Formula & Symmetry & Functional & Result & measured \\
\hline
BIBO (BiB$_3$O$_6$) & - & BEEF-vdW & lattice parameter a 6.946 Å; b 5.509 Å; lattice constant c 6.692 Å; ∠(a, c) 105.61 deg & a = 7.12, b = 4.995, c = 6.508 Å (four-circle X-ray diffraction, on the paper's own axes) \\
CrF$_2$ & #14 & BEEF-vdW & atomic volume 14.2 Å^3/atom & volume 12.96 Å³/atom (diffraction) \\
Na2In2SiS6 & Cc & HSEsol & calculated E$_g$^dir 3.48 eV & band gap 3.27 eV (monoclinic) \\
KYbW$_2$O$_8$ & #15 & vdW-DF2 & ΔE$_f$ -2.76 eV per atom & - \\